optB88-vdW//rev-vdW-DF2 gives B33 AlZr an enthalpy of formation of -0.47 eV atom⁻¹. In experiments on it, the formation enthalpy is -106 kJ/mol (Knudsen effusion).
rev-vdW-DF2 predicts that OZr3 (R-3c, no. 167) (remark: not checked against measurements) has an enthalpy of formation of -1.49 eV atom⁻¹.